PbYCuTe2Se (Cmcm) by r²SCAN -> average volume per atom 27.2 A^3/atom
Ir2Te2BrCl (Pmm2) by r2SCAN+rVV10 -> average volume per atom 24.4 A^3/atom
KAg3S2 (P-3m1) by r2SCAN+rVV10 -> average volume per atom 25.6 A^3/atom
Cs₂InNbS₄ (#121) by r2SCAN+rVV10 -> average volume per atom 32.3 A^3/atom
MgNb₂O₄ (#8) by r²SCAN -> average volume per atom 11.2 A^3/atom
anatase TiO2 (I41/amd) by HSE06 -> average volume per atom 11.3 A^3/atom [measured: volume 11.37 Å³/atom (298 K, diffraction)]
ScSeBr (#11) by HSE06+D3 -> average volume per atom 25.3 A^3/atom
Sr₅TlGe₂ (#140) by r²SCAN -> average volume per atom 35.1 A^3/atom
CeZr₂N₄ (#166) by r²SCAN -> average volume per atom 13.2 A^3/atom
CrO(OH) (#31) by r2SCAN+rVV10 -> average volume per atom 7.7 A^3/atom [measured: volume 7.82 Å³/atom (diffraction)]
Ca₃SnN (#62) by r2SCAN+rVV10 -> average volume per atom 23.9 A^3/atom
VNiSb (#216) by r²SCAN -> average volume per atom 16.8 A^3/atom
NaLi₂H₃ (#71) by r²SCAN -> average volume per atom 10.2 A^3/atom
BiSbTeS₂ (#62) by r2SCAN+rVV10 -> average volume per atom 29.8 A^3/atom
InSiTe₃ (#148) by r2SCAN+rVV10 -> average volume per atom 31.3 A^3/atom
Hf₄BSe₃ (#160) by r²SCAN -> average volume per atom 18.1 A^3/atom
BaScBr₅ (#15) by r2SCAN+rVV10 -> average volume per atom 31.3 A^3/atom
Pa3In4 (P4/mbm) by r²SCAN -> average volume per atom 26.1 A^3/atom
NaNbTe2 (P63/mmc) by r²SCAN -> average volume per atom 25.5 A^3/atom
ZrNiPt₂ (#63) by r²SCAN -> average volume per atom 15.2 A^3/atom
Li₂YInO₄ (#119) by r²SCAN -> average volume per atom 11.7 A^3/atom
Cs2HfCl6 (P-3m1) by r2SCAN+rVV10 -> average volume per atom 29.7 A^3/atom
inverse perovskite Lu₃InN by r²SCAN -> average volume per atom 20.2 A^3/atom [measured: volume 20.39 Å³/atom (diffraction)]
WO₃ (#161) by r2SCAN+U -> average volume per atom 13.4 A^3/atom [measured: WO3 (P21/c): volume 13.24 Å³/atom (diffraction)]
CsCd₂Br₅ (#65) by HSE06+D3 -> average volume per atom 31.1 A^3/atom
Heusler ThAu₂In by r²SCAN -> average volume per atom 22.8 A^3/atom [measured: volume 22.09 Å³/atom (diffraction)]
Li4(O2)F3 (R-3m) by PBEsol -> average volume per atom 8.3 A^3/atom
HgMnCl4 (R-3m) by r2SCAN+U+rVV10 -> average volume per atom 24.2 A^3/atom
CsF₃ (#166) by r2SCANh -> average volume per atom 19.2 A^3/atom
CeFePN (#129) by r²SCAN -> average volume per atom 16.0 A^3/atom
RbGaSbH (#156) by HSE06 -> average volume per atom 26.6 A^3/atom
CaTiN₂ (#59) by r2SCAN+rVV10 -> average volume per atom 13.2 A^3/atom [measured: volume 13.41 Å³/atom (293 K, diffraction)]